Calculated properties

When HfRuCuSi<sub>2</sub> [I-4m2] (+1.5% (001) biaxial strain) is calculated with DFT (PBEsol), the volume per atom is 14.6 Å³ per atom. When Sr<sub>2</sub>AlO<sub>3</sub>H [I4mm] (-1.5% (110) biaxial strain) is calculated with DFT (PBEsol), the volume per atom is 12.4 Å³ per atom. When Ba<sub>2</sub>Sn<sub>3</sub>O<sub>8</sub> [C2/m] (-0.75% (001) biaxial strain) is calculated with DFT (PBEsol), the volume per atom is 16.0 Å³ per atom. We ran r2SCAN+rVV10 on SrAgIn [Imm2] (-2.25% (001) biaxial strain) and found that its volume per atom is 26.4 Å³ per atom. We ran DFT (r2SCAN) on Ta<sub>3</sub>RuN<sub>4</sub> [P-6m2] and found that its volume per atom is 10.8 Å³ per atom. When TiTaWAg [P4mm] is calculated with optB88-vdW, the volume per atom is 17.2 Å³ per atom. When MoCr<sub>7</sub> [I4/mmm] (-2% (001) biaxial strain) is calculated with DFT (PBEsol), the volume per atom is 11.4 Å³ per atom. When Pt<sub>4</sub>PdAu [P2/m] is calculated with DFT (PBEsol), the volume per atom is 15.2 Å³ per atom. When In<sub>6</sub>AlAs<sub>6</sub>Sb [R3m] (at 2 GPa) is calculated with DFT (PBEsol), the volume per atom is 27.3 Å³ per atom. We ran DFT (r2SCAN) on YZrPSe [R3m] and found that its volume per atom is 21.5 Å³ per atom. When TiNiGe [P-62m] is calculated with hybrid DFT (HSE06), the volume per atom is 13.6 Å³ per atom. We ran r2SCAN+SOC on Ba<sub>2</sub>N<sub>2</sub>H [C2/c] and found that its volume per atom is 20.8 Å³ per atom. We ran MS-B86bl on Ti<sub>3</sub>GaC<sub>2</sub> MAX phase and found that its volume per atom is 12.6 Å³ per atom. When KScO<sub>2</sub> [P6<sub>3</sub>/mmc] is calculated with DFT (PBEsol), the volume per atom is 13.5 Å³ per atom. We ran vdW-DF-cx on Hf<sub>3</sub>InN [Pm-3m] and found that its volume per atom is 17.5 Å³ per atom. When Cd<sub>6</sub>SeTe<sub>5</sub> [Pmm2] is calculated with DFT (PBEsol), the volume per atom is 33.1 Å³ per atom. We ran rSCAN on GaAl<sub>2</sub>P<sub>3</sub> [P3m1] (uniaxial [0001] strain of +1%) and found that its volume per atom is 20.6 Å³ per atom. When AgGaSeTe [Cc] (at 3 GPa) is calculated with PBEsol+D3 (remark: doubtful: this method may have relaxed the cell to another structure than the given one), the volume per atom is 24.7 Å³ per atom. We ran r2SCAN+rVV10 on Na2O [P-3m1] and found that its volume per atom is 17.1 Å³ per atom. As measured, Na2O (Fm-3m) has a volume of 14.25 Å³/atom (diffraction). We ran DFT (PBEsol) on CdIn2SnO6 [R-3] and found that its volume per atom is 13.4 Å³ per atom. When TaSbO<sub>5</sub> [P4/n] is calculated with DFT (PBEsol), the volume per atom is 13.4 Å³ per atom. We ran MACE-MPA-0 (machine-learned potential) on RbAlO<sub>2</sub> [I-42d] and found that its volume per atom is 16.1 Å³ per atom. In the lab, RbAlO2 (Fd-3m) shows a volume of 15.47 Å³/atom (diffraction). We ran LAK on Heusler HfNi2Al [Fm-3m] and found that its volume per atom is 14.2 Å³ per atom. We ran rVV10 on HfPtS<sub>4</sub> [P-3m1] and found that its volume per atom is 21.1 Å³ per atom. We ran Stillinger-Weber (force field) on Cd5SeTe4 [Imm2] and found that its volume per atom is 32.6 Å³ per atom. When Al4BiAsSb2 [R3m] is calculated with DFT (r2SCAN), the volume per atom is 28.4 Å³ per atom. We ran optB88-vdW on ZrTaTi<sub>2</sub> [Fm-3m] and found that its volume per atom is 18.4 Å³ per atom. When TaW<sub>3</sub> [Cmcm] is calculated with HISS, the volume per atom is 16.1 Å³ per atom. We ran OFR2 on Sc3ZrO [Pm-3m] and found that its volume per atom is 18.2 Å³ per atom. When Pb<sub>5</sub>S<sub>2</sub>Se<sub>3</sub> [I4/mmm] is calculated with BEEF-vdW, the volume per atom is 29.7 Å³ per atom. We ran DFT (PBEsol) on Sc<sub>3</sub>Co<sub>2</sub>Ga [P4/mmm] (uniaxial [001] strain of -1.2%) and found that its volume per atom is 15.8 Å³ per atom. We ran DFT (PBEsol) on Ti<sub>4</sub>ZnCoN<sub>2</sub> [Amm2] (-2.4% (010) biaxial strain) and found that its volume per atom is 11.3 Å³ per atom.